compound  symmetry  theory  remark  result  observed
SmMn3Sb3  Cmcm, orthorhombic  HSE06  4f levels left out  calculated least direct gap 0.61 eV  -
La3CuGeO7  P63, hexagonal  HSE06  -  calculated least direct gap 3.34 eV  -
InSiSe3  R-3, rhombohedral  r2SCAN+rVV10  -  calculated least direct gap 1.72 eV  -
Tl2CaZnF6  Fm-3m, cubic  HSE06  -  calculated least direct gap 5.52 eV; calculated band gap with spin-orbit coupling 5.32 eV; density 6.50 g/cm³; energy above competing phases 10 meV/atom  -
P2Se2S  P1, triclinic  HSE06  -  calculated least direct gap 2.32 eV  -
KNa3Cl4  Pm-3m, cubic  HSE06  -  calculated least direct gap 6.29 eV  -
α-PbO2-type tin dioxide  Pbcn, orthorhombic  r²SCAN  -  calculated least direct gap 2.09 eV  SnO2 (Pbcn): band gap = 3.74 eV (film, optical transmission)
barium zinc fluoride  I41/a, tetragonal  HSE06  -  calculated least direct gap 7.54 eV  -
NbSbO4  C2/c  HSE06  -  calculated least direct gap 2.64 eV; density 5.65 g/cm³  NbSbO4 (Pna21): band gap = 3.12 eV (powder); NbSbO4 (stibiocolumbite, Pna21): density = 5.68 g/cm³
ferruccite (NaBF4)  Cmcm  HSE06  -  calculated least direct gap 10.47 eV; density 2.47 g/cm³; energy above competing phases -192 meV/atom  density = 2.47 g/cm³ (orthorhombic)
ZnBe2N2  R-3m, rhombohedral  HSE06  -  calculated least direct gap 2.88 eV  -
HgZn3Te4  I-42m  HSE06  -  calculated least direct gap 1.63 eV  -
NaGeCl3  R3c  HSE06  -  calculated least direct gap 3.49 eV  -
Ba2ScF7  Immm, orthorhombic  HSE06  -  calculated least direct gap 7.53 eV  -
AlGeTe3  P-1, triclinic  HSE06  -  calculated least direct gap 1.01 eV  -
YZnSbTe  R3m, rhombohedral  HSE06  -  calculated least direct gap 0.86 eV  -